DFT results

When La2Zr2O7 [C2/m] (+3% biaxial strain in the (001) plane) is calculated with HSE06 hybrid DFT, the theoretical energy gap is 5.55 eV.

We ran HISS on Au6MnHf [C2/m] (+3.6% [010] uniaxial strain, lateral dimensions fixed) and found that its theoretical energy gap is 0.00 eV.

We ran GGA-PBEsol on Tl2WMoO8 [Immm] and found that its theoretical energy gap is 0.00 eV.

We ran r²SCAN0 on CuBa2Si2O7 [P-421m] (at 4 GPa) and found that its theoretical energy gap is 5.21 eV.

We ran HSE06 hybrid DFT on Sr2MgH6 [P-3m1] (-1% uniaxial strain along [11-20]) and found that its theoretical energy gap is 3.71 eV.

We ran rev-vdW-DF2 on In2B3N3P2 [R3m] and found that its theoretical energy gap is 0.00 eV.

We ran GGA-PBEsol on MnS [P42/mnm] (on the lattice of CdS) and found that its theoretical energy gap is 0.22 eV.

Experiment gives RuB2 (Pmmn) a band gap of 0 eV (a metal, no gap). We ran r2SCAN meta-GGA on orthorhombic ruthenium diboride and found that its theoretical energy gap is 0.00 eV.

When Ag2PbGeS3Se [P21] is calculated with TASK, the theoretical energy gap is 1.70 eV.

We ran PBEsol+D3(BJ) on C14H8S6 [P21/c] (at 1 GPa) and found that its theoretical energy gap is 0.96 eV.

We ran r2SCAN meta-GGA on Zr2AuAg3K4S8 [C2] and found that its theoretical energy gap is 2.05 eV.

When RhSc2Mg [P4/mmm] is calculated with HSE12s, the theoretical energy gap is 0.00 eV.

When TiHfSe2Te2 [P-3m1] is calculated with r²SCAN+D3(BJ), the theoretical energy gap is 0.00 eV.

We ran HLE17 on Sb3Ga3N5As [P3m1] and found that its theoretical energy gap is 0.00 eV.

When AuNb8 [I4/mmm] is calculated with r²SCAN+D3(BJ)-ATM, the theoretical energy gap is 0.00 eV.

When CrAu5 [C2/m] (+2% uniaxial strain along [001], other dimensions held) is calculated with PBEsol+DMFT, the theoretical energy gap is 0.00 eV.

We ran B3PW91 on W4S6TeSe [P1] and found that its theoretical energy gap is 1.89 eV.

We ran HSE06 hybrid DFT on In3ScO6 [R-3] (+3.6% shear strain between [11-20] and [0001]) and found that its theoretical energy gap is 3.36 eV.

We ran r²SCAN+D3(BJ)+SOC on Pt9Zr2Mg [P4/mmm] ((110) in-plane biaxial strain of +2%, no out-of-plane cell relaxation) and found that its theoretical energy gap is 0.00 eV.

As measured, Cs2AgBiCl6 (Fm-3m) has an optical gap of 2.5 eV (from a Tauc plot for an indirect gap, at an unstated temperature, by diffuse reflectance, on a single crystal). We ran HSE12s on cesium silver bismuth chloride [P4/mmm] (P4/mmm-type order, 67% pairs of dissimilar atoms) and found that its theoretical energy gap is 1.39 eV.

We ran HSE12s on Bi3Pd3Ba2 [Immm] and found that its theoretical energy gap is 0.00 eV.

When dibarium trisilicate [P21] (+0.75% equibiaxial strain in (001)) is calculated with HSEsol+SOC, the theoretical energy gap is 6.15 eV.

When Zn2Cd3MgSe6 [Cm] is calculated with HSE06 hybrid DFT (remark: doubtful: the differences between the cells may be largely numerical noise or rounding), the theoretical energy gap is 1.96 eV.

When ZnNbVO6 [Cm] (+2% uniaxial strain along [100], other dimensions held) is calculated with HSE06 hybrid DFT, the theoretical energy gap is 4.02 eV.